DFT results

[PBEsol] ordered Hf0.5Ti0.5Ir [No. 123], 1/1 SL: ΔEf = -0.86 eV/atom
[HSE06] ordered Cd0.5Hg0.5S [No. 166]: ΔEf = -0.32 eV/atom
[PBEsol] CsKRbAu3As2 [No. 166], 2/2 SL: ΔEf = -0.47 eV/atom
[PBEsol] Zr2Ta2Pt4SiGe3 [P1], 2 + 2 superlattice: ΔEf = -0.82 eV/atom
[optB88-vdW] ordered ScHf0.5Zr0.5N2 [No. 123], 2/2 SL (remark: doubtful: it includes the strain energy of another functional's geometry): ΔEf = -2.36 eV/atom
[r2SCAN] ordered PbSe0.5S0.5 [No. 166], 2/2 SL: ΔEf = -0.68 eV/atom
[r2SCAN] ZrTaV2GeSi [No. 6], 2/2 SL: ΔEf = -0.66 eV/atom
[PET-MAD-S 1.6 (machine-learned potential)] YTaIr2Sb2 [No. 31]: ΔEf = -0.84 eV/atom
[HSE06] Na2SrSeS [No. 164], 2/2 SL: ΔEf = -1.59 eV/atom
[AM05] ordered HfRuSi0.5Ge0.5 [No. 187], 2/2 SL: ΔEf = -0.66 eV/atom
[PBEsol+D3] BaCa2Mg [P4mm]: ΔEf = -0.02 eV/atom
[rVV10] ordered MnAl0.5In0.25Ga0.25 [No. 123], 2/2 SL: ΔEf = -0.04 eV/atom
[LDA] HfTiAg2 [P4mm], 1 + 1 superlattice (remark: doubtful: it includes the strain energy of another functional's geometry): ΔEf = -0.06 eV/atom
[r2SCAN] TiSiO4 [I41md]: ΔEf = -3.05 eV/atom
[AM05] ordered Li0.5Na0.5Ta0.5Nb0.5Se3 [No. 8], 1/1 SL (remark: doubtful: it includes the strain energy of another functional's geometry): ΔEf = -0.63 eV/atom
[r2SCAN] MoWB [No. 125], 2/2 SL: ΔEf = -0.30 eV/atom
[HSE06] germanium(IV) selenide [No. 122]: ΔEf = -0.32 eV/atom [experiment: GeSe2 (P21/c): formation enthalpy -102 kJ/mol, or -0.353 eV per atom (by combustion calorimetry in fluorine)]
[PET-MAD-S 1.6 (machine-learned potential)] La2AuZnSiGe [No. 187], 1/1 SL: ΔEf = -0.88 eV/atom
[OFR2] ScZr3P2 [No. 107] (remark: doubtful: it includes the strain energy of another functional's geometry): ΔEf = -1.08 eV/atom
[TM] bismuth antimonate [No. 88]: ΔEf = -1.46 eV/atom
[LDA] Ti2Rh [No. 139] (remark: doubtful: it includes the strain energy of another functional's geometry): ΔEf = -0.63 eV/atom
[r2SCAN] ordered FrZn0.5Cd0.5As [No. 187], 2/2 SL: ΔEf = -0.47 eV/atom
[HSE06] Co4Ni4N [I4/mmm], 1 + 1 superlattice (remark: doubtful: it includes the strain energy of another functional's geometry): ΔEf = 0.03 eV/atom
[HSE06] ordered Ba0.5Sr0.5AuP [No. 25], 2/2 SL (remark: doubtful: it includes the strain energy of another functional's geometry): ΔEf = -0.87 eV/atom